Calculations on ordered In₀.₇₅Ga₀.₂₅P [P-43m] (-2.4% uniaxial strain along [110]) with GW (G0W0@PBE) yield a theoretical direct gap E_g,dir of 1.303 eV. Experimentally, In0.75Ga0.25P (P63mc) has a band gap of 1.6 eV (nanostructure, 10 K, photoluminescence assigned to band-to-band emission).